DFT results

crystal & space group & theory & V/N [Å³/atom] & experimental value \\
\hline
orthorhombic calcium metastannate & - & r2SCAN, at 300 K with vibrations & 12.5 & volume = 12.42 Å³/atom (diffraction) \\
Nb$_{5}$Si$_{3}$ (pentaniobium trisilicide) & #140 & optB88-vdW & 16.3 & volume = 16.03 Å³/atom (diffraction) \\
3R-copper indium oxide & - & r2SCAN meta-GGA & 13.7 & volume = 13.60 Å³/atom (diffraction) \\
B2 ScAg & Pm-3m & HSE06+D3 & 19.0 & volume = 19.86 Å³/atom (diffraction) \\